Simulation summary

tetragonal Ag₂NiSiTe₄ (I4̄2m) / MACE-MPA-0 (machine-learned potential) (remark: without LO-TO splitting) / highest zone-center phonon: 275 cm⁻¹
trigonal Hg₄Zn₂S₃Te₃ (P3m1), at p = 6 GPa / B3LYP / calculated band gap: 0.58 eV
rhombohedral Ta₄C₃P (R3̄m), with the lattice vectors of Zr₄C₃P / DFT-PBEsol / elastic constant C33: 279.7 GPa / elastic constant C44: 60.23 GPa / Poisson's ratio (Hill average): 0.259 / longitudinal speed of sound in a polycrystal: 4.644 km/s / transverse speed of sound in a polycrystal: 2.648 km/s / elastic Debye temperature: 363.8 K
HfZrMoS6 (P-31m) / r²SCAN+D3(BJ) / volume: 20.7 Å³ per atom
La2Ni4ZnAl3 (P-4m2) / SCAN / density of states within about 0.2 eV of the Fermi level: 0.771 states/eV per atom
monoclinic Pb₂SnZnS₄ (Pm) / DFT-PBEsol (remark: doubtful) / hole mass (harmonic mean over directions): 0.544 m_e
rhombohedral Bi₃MnFeSb₃O₁₄ (R3̄m) / PET-OMat-S (machine-learned potential) (remark: not the ground state) / lowest optical phonon at the zone centre (negative if imaginary): -60.26 cm⁻¹
SrAg6Si2 (P4/mmm), on the lattice of CaAg6Si2 / DFT-HSE06 / density of states within about 0.2 eV of the Fermi level: 0.245 states/eV per atom / elastic constant C11: 136.7 GPa / elastic constant C13: 76.45 GPa / elastic constant C44: 53.51 GPa
tetragonal La₂MnPt₃As₄ (P4̄m2), FM / DFT-r2SCAN / lattice constant a: 4.448 Å / lattice constant c: 10.06 Å / density: 10.15 g/cm³ / mean distance to the nearest neighbour: 2.687 Å
CaGaF5 (Immm) / DFT-HSE06 / calculated smallest direct gap: 8.414 eV
D03 triiron aluminide / DFT-r2SCAN (remark: doubtful) / formation energy: -0.15 eV per atom; vs experiment: formation enthalpy = -78 kJ/mol (assessed experimental data)
tetragonal MnSn₂ (manganese distannide) (I4/mcm), uniaxial [001] strain of +2.4% / SevenNet-l3i5 (machine-learned potential) / energy relative to the unstrained cell: 3.480 meV/atom / uniaxial stress, positive in tension: 2.178 GPa
rhombohedral KInO₂ (R3̄m), with the lattice vectors of KPrO₂ / MS-PBEl / calculated band gap: 1.39 eV
cubic YPt₄Ag (F4̄3m) / PET-OMat-S (machine-learned potential) / longitudinal speed of sound in a polycrystal: 4.066 km/s / transverse speed of sound in a polycrystal: 2.082 km/s / elastic Debye temperature: 264.5 K
tetragonal LiCd₂InTe₄ (I4̄2m) / DFT-r2SCAN / elastic constant C33: 44.58 GPa / elastic constant C44: 18.73 GPa / Poisson's ratio (Hill average): 0.323 / longitudinal speed of sound in a polycrystal: 3.102 km/s / transverse speed of sound in a polycrystal: 1.585 km/s / elastic Debye temperature: 163.1 K
SrPb2As2 (P-3m1) / DFT-HSE06 / calculated smallest direct gap: 0.845 eV
tetragonal CsRbPtCl₄Br₂ (I4̄m2) / HSEsol / calculated smallest direct gap: 2.892 eV / shear modulus (Hill average): 7.14 GPa / Young's modulus (Hill average): 17.92 GPa / elastic constant C11: 22.88 GPa / elastic constant C12: 6.06 GPa / elastic constant C13: 8.55 GPa
rhombohedral GeAs₂Te₄ (R3̄m), biaxial ε∥ = -1%, (0001) plane / DFT-HSE06 / calculated smallest direct gap: 0.566 eV
tetragonal TiMnFe₂Ir₂Al₂ (I4̄) / rMS-RPBEl (remark: doubtful: it includes the strain energy of another functional's geometry) / energy relative to the P-4m2 order with 100% unlike pairs: 48.70 meV/atom
monoclinic In₂Ga₃P₄As (Cm), at p = 2 GPa / vdW-DF-cx / hole mass (harmonic mean over directions): 0.172 m_e
monoclinic Co₂NiPd (P2₁/m) / DFT-PBEsol / lowest optical phonon at the zone centre (negative if imaginary): 81.54 cm⁻¹
W3ReMn8 (P3m1) / DFT-r2SCAN / density of states within about 0.4 eV of the Fermi level: 1.104 states/eV per atom
rhombohedral Al₄B₃Sb₃As₄ (R3m) / PET-MAD-S 1.6 (machine-learned potential) / shear modulus (Hill average): 47.35 GPa / Young's modulus (Hill average): 117.2 GPa / elastic constant C11: 134.3 GPa / elastic constant C12: 37.91 GPa / elastic constant C13: 37.13 GPa / elastic constant C33: 182.4 GPa
CdCrSi4O10 (P4/ncc) / vdW-DF-cx / largest spin moment on one atom: 3.653 μB
Pd5Mn2Sb (I4/mmm) / DFT (LDA) (remark: not the ground state) / magnetic moment: 1.06 μB per atom
orthorhombic In₄Se₃ (tetraindium triselenide) (Pnnm), +5.4% shear deformation between [010] and [001] / DFT-HSE06 / calculated band gap: 0.74 eV; vs experiment: unstrained In4Se3 (Pnnm): band gap = 0.65 eV (approximate)
tetragonal Mo₃Pt₁₂Al (P4/mmm) / DFT-HSE06 / calculated band gap: 0.00 eV
orthorhombic Cd₃ZnTe₂Se₂ (Fmm2), ordered P1 structure with 67% unlike-atom pairs / vdW-DF (remark: doubtful: it includes the strain energy of another functional's geometry) / energy relative to the C2 order: 6.377 meV/atom
InAl4N2P3 (R3m) / r²SCAN+rVV10 (remark: doubtful: it includes the strain energy of another functional's geometry) / formation energy: -0.65 eV per atom
HfTiGe2O8 (C2/m) / DFT-r2SCAN / shear modulus (Hill average): 129.1 GPa / Young's modulus (Hill average): 328.4 GPa / Poisson's ratio (Hill average): 0.272 / longitudinal speed of sound in a polycrystal: 7.875 km/s / transverse speed of sound in a polycrystal: 4.408 km/s
V2FeCu5 (P-4m2) / DFT (LDA) / spin polarisation near the Fermi level: 5.83 % / largest spin moment on one atom: 1.129 μB
monoclinic CsK₂TlCl₄ (P2/m), +1.5% biaxial (010) strain at constant perpendicular cell length / DFT (LDA) / electron effective mass: 0.64 electron masses